Calculated properties

compound  symmetry  system  theory  remark  magnetization M [μ_B/atom]  observed
VBO3  R-3c  on the lattice of CrBO3  DFT (PBE)  -  0.4  unstrained VBO3 (R-3c): net moment = 0.362 μB/atom (from static magnetisation)
CaVF7  P21/m  -  PBE+U  -  0.0  -
CrNbS4  Cmmm  +2% uniaxial strain along [001], other dimensions held  DFT (PBEsol)  -  0.4  -
PbFe2O4  Cc  +2.25% shear strain between [010] and [001]  DFT (PBE)  -  0.0  -
NbZr2TiO8  C222  -  DFT (PBE)  doubtful  0.0  -
VNiSi  F-43m  +2.25% shear strain between [001] and [110]  DFT (PBEsol)  -  0.3  -
half-Heusler MnNiSb  F-43m  -  DFT (r2SCAN)  -  1.4  saturation moment per atom = 1.31 μB (cubic, low temperature)
MnSiN2 (manganese silicon nitride)  Pna21  +3.6% biaxial strain in the (001) plane  DFT (PBEsol)  -  0.0  -
CoCu  R-3m  +1.5% uniaxial strain along [11-20], other dimensions held  MS2  -  0.9  -
NiCr2Mn2Ge4  Cmce  -  DFT (PBE)  -  1.1  -
KTlCr2F6  Fm-3m  +1% biaxial strain in the (001) plane  AM05  -  0.8  -
ScBi2FeO6  R3  +1% biaxial strain in the (0001) plane  DFT (r2SCAN)  not the ground state  0.5  -
TaRuAgCo  Pmmm  -  DFT (PBEsol)  -  0.2  -
Cs6MnGe2O8  P-1  -  DFT (r2SCAN)  -  0.3  -
LiCr3O8  Pnnm  -1% uniaxial strain along [001]  DFT (PBEsol)  not the ground state  0.2  -
MnCoB2  Pmn21  +1% uniaxial strain along [100]  DFT (LDA)  -  0.4  unstrained Co0.5Mn0.5B (alloy, Pnma): saturation moment per atom = 0.4245 μB (VSM)